How well do first-principles methods describe stannite-type Cu2HgSnSe4?

### Lattice constant c
| source | value | notes |
|---|---|---|
| r²SCAN | 11.48 Å | calculated |
| PBEsol | 11.42 Å | calculated |
| PBE | 11.62 Å | calculated |
| measured | 11.48 Å | stannite, 300 K |
| measured | 11.418 Å | tetragonal, XRD |
| measured | 11.413 Å | tetragonal |
| measured | 11.415 Å | stannite, 300 K |

### Melting point
| source | value | notes |
|---|---|---|
| PBEsol | 704.4 K | calculated |
| measured | 708 °C, or 981 K | tetragonal, congruent |
| measured | 710 °C, or 983 K | congruent |
| measured | 697 °C, or 970 K | congruent |

### Volume
| source | value | notes |
|---|---|---|
| PET-MAD-S 1.6+D3(BJ) (machine-learned potential) | 24.3 Å³/atom | calculated |
| AM05 | 25.07 Å³/atom | calculated |
| rSCAN | 24.7 Å³/atom | calculated |
| r²SCAN+rVV10 | 24.29 Å³/atom | calculated |
| LDA | 23.59 Å³/atom | calculated |
| PBEsol | 24.22 Å³/atom | calculated |
| PBE | 25.63 Å³/atom | calculated |
| SevenNet-0 (machine-learned potential) | 25.53 Å³/atom | calculated |
| r²SCAN | 24.68 Å³/atom | calculated |
| optPBE-vdW | 26.08 Å³/atom | calculated |
| SG4 | 24.13 Å³/atom | calculated |
| r²SCAN+SOC | 24.61 Å³/atom | calculated |
| optB88-vdW | 26.17 Å³/atom | calculated |
| HSE06 | 24.91 Å³/atom | calculated |
| measured | 24.25 Å³/atom | diffraction |